Computed values

BaIn₂Pt [Cmcm] was studied in DFT-PBE, where its mean atomic volume equals 28 Å3/atom.

LaY₃ [Pm-3m] was studied in r2SCAN+rVV10, where its mean atomic volume equals 34 Å3/atom.

Within DFT-r2SCAN, Ge₃Pt₄Rb [P4/mmm] is found to have a mean atomic volume of 21 Å3/atom.

Ga₂InN₃ [Cmc2₁] was studied in DFT-HSE06, where its mean atomic volume equals 13 Å3/atom.

Al₃Pt₅ [Pbam] was studied in DFT-r2SCAN, where its mean atomic volume equals 15 Å3/atom.

When GaNi2Sc (Fm-3m) is measured, the volume is 13.67 Å³/atom (diffraction). Within DFT-PBEsol, Heusler GaNi₂Sc is found to have a mean atomic volume of 13 Å3/atom.

CuHfKS₃ [Cmcm] was studied in r2SCAN+rVV10, where its mean atomic volume equals 21 Å3/atom.

In experiments on IrY (Pm-3m), the volume is 19.65 Å³/atom (diffraction). Within DFT-r2SCAN, B2 IrY [Pm-3m] is found to have a mean atomic volume of 20 Å3/atom.

Na₂S₃SbTl [P2₁3] was studied in r2SCAN+rVV10, where its mean atomic volume equals 25 Å3/atom.

Within DFT-r2SCAN, H₂K₂Pt [Fdd2] is found to have a mean atomic volume of 24 Å3/atom.

Within DFT-r2SCAN, Sc2Se3 [Fddd] is found to have a mean atomic volume of 24 Å3/atom.

Within DFT-r2SCAN, ZrCoBi [F-43m] is found to have a mean atomic volume of 20 Å3/atom.